First-principles data

orthorhombic ScMoN2 (space group Pmm2) by PET-MAD-S 1.6 (machine-learned potential) => volume 10.6 Å³/atom
monoclinic Ti4InGa (space group C2/m) by GGA-PBEsol => volume 16.7 Å³/atom
La2Lu2SiGeO (space group Cmcm) by SevenNet-l3i5 (machine-learned potential) => volume 23.2 Å³/atom
tetragonal La4PSe3 (space group I4/mmm), +1.5% (001) biaxial strain by PET-MAD-S 1.6 (machine-learned potential) => volume 28.9 Å³/atom
tetragonal Al3B2Sb5 (space group I-4m2), -3% (001) biaxial strain by PET-MAD-S 1.6+D3(BJ) (machine-learned potential) => volume 23.3 Å³/atom
trigonal PbMg2Cl6 (space group P-31m) by PET-OMAD-S (machine-learned potential) => volume 24.7 Å³/atom
monoclinic Y4CoNi3Sn2 (space group Cm), -1% (010) biaxial strain by PET-MAD-S 1.6 (machine-learned potential) => volume 20.1 Å³/atom
monoclinic InPd4BiSb2 (space group Cm), Imm2 site ordering by r²SCAN => volume 20.9 Å³/atom
C15 NbCo2, -2.4% axial strain in the [111] direction by PET-MAD-S 1.6 (machine-learned potential) => volume 12.2 Å³/atom; vs observed: unstrained NbCo2 (Fd-3m): volume = 12.95 Å³/atom (diffraction)
orthorhombic TaRh (space group Pmma) by r2SCAN+SOC => volume 15.6 Å³/atom
orthorhombic Mo3RuIrPt (space group Amm2), -1.2% axial strain in the [001] direction by GGA-PBEsol => volume 14.5 Å³/atom
Ag3Cd2PO6 (space group C2/m) by HSE => volume 13.4 Å³/atom
cubic Cu4As6N12O (space group I-43m) by r²SCAN => volume 12.8 Å³/atom
trigonal TaFeAgO6 (space group P312) by r²SCAN => volume 11.5 Å³/atom
hexagonal LaYNi4Ga2 (space group P-6m2), +2.4% (0001) biaxial strain by SevenNet-0 (machine-learned potential) => volume 17.7 Å³/atom
orthorhombic YGeSi (space group Cmcm) by MACE-MPA-0 (machine-learned potential) => volume 20.9 Å³/atom
hexagonal YPt2Al (space group P63/mmc) by MS-PBEl => volume 18.6 Å³/atom
tetragonal Al2S3 (space group I41md) by mBEEF => volume 24.2 Å³/atom
trigonal Cd3ZnS3Te (space group P3m1), under 4 GPa pressure by GGA-PBEsol => volume 23.9 Å³/atom
Ta6NbMo5 (space group Immm) by r²SCAN => volume 16.9 Å³/atom
RuO4 (space group C2/c), -1% biaxial strain in the (001) plane by r2SCAN+rVV10 => volume 14.0 Å³/atom
Mn2AlB2 MAB phase (space group Cmmm), -2.4% biaxial strain in the (100) plane by HISS (remark: doubtful) => volume 8.6 Å³/atom; vs observed: unstrained Mn2AlB2 (Cmmm): volume = 9.35 Å³/atom (diffraction)
tetragonal La2Ni2SnSiAs2 (space group P4mm), -1% (001) biaxial strain by PET-MAD-S 1.6 (machine-learned potential) => volume 21.0 Å³/atom
triclinic C24H18N6 (space group P-1), +1.2% (010) biaxial strain by r2SCAN+D3(BJ) => volume 9.8 Å³/atom; vs observed: unstrained C24H18N6 (P-1): volume = 10.20 Å³/atom (298 K, diffraction)
trigonal Pb2CdBeS4 (space group P3m1) by PET-OMat-S (machine-learned potential) => volume 26.8 Å³/atom
tetragonal Ca2FeTaO6 (space group P4/mmm) by r²SCAN => volume 12.2 Å³/atom
trigonal TiZrPtS6 (space group P3m1), under 3 GPa pressure by rev-vdW-DF2 => volume 18.7 Å³/atom
Hf5Pd (space group Cmmm) by GGA-PBEsol => volume 20.0 Å³/atom
tetragonal VNi (space group P4/mmm) by TM => volume 11.6 Å³/atom
TiSn2O6 (space group P-31m) by r2SCAN-L => volume 11.4 Å³/atom
trigonal ZrMoSi2C4 (space group P3m1), P3m1 atomic arrangement with 10% mixed pairs by r²SCAN => volume 12.4 Å³/atom
Hf6NO (space group R-3), at 1.5 GPa by SevenNet-0 (machine-learned potential) => volume 17.3 Å³/atom